Crystal & Space group & Case & experiment & Functional & Atomic volume [Å³ per atom] \\
\hline
Ni$_6$PdCoGe$_4$ & No. 99 & 1/1 SL & - & GGA-PBEsol & 12.3 \\
WMo$_3$Te$_2$S$_2$Se$_4$ & No. 6 & 2/2 SL & - & MACE-MPA-0+D3(BJ) (machine-learned potential) & 20.9 \\
Mn$_2$WCrO$_8$ & No. 12 & 2/2 SL & - & GGA-PBEsol & 12.7 \\
CoNiPdInSb & Pmm2 & 1 + 1 superlattice & - & PET-OMat-S (machine-learned potential) & 16.8 \\
Hg$_2$SeS & No. 115 & 3/3 SL & - & r²SCAN & 27.9 \\
AlWTa$_2$ & No. 123 & - & - & GGA-PBEsol & 16.6 \\
InAl2PSb2 & Imm2 & - & - & r²SCAN & 27.9 \\
GaIn$_3$Pt$_2$ & No. 224 & - & - & PET-MAD-S 1.6 (machine-learned potential) & 20.9 \\
NiCoMn$_6$ & No. 187 & 1/1 SL & - & MACE-MPA-0 (machine-learned potential) & 10.9 \\
SnGaHf$_4$ & No. 57 & 2/2 SL & - & GGA-PBEsol & 20.5 \\
Cu$_3$Pd & No. 139 & - & Cu3Pd (P4/mmm): volume 12.50 Å³/atom (diffraction) & r²SCAN & 12.4 \\
Ni & Fm-3m & - & volume 10.94 Å³/atom (diffraction) & GGA-PBEsol & 10.4 \\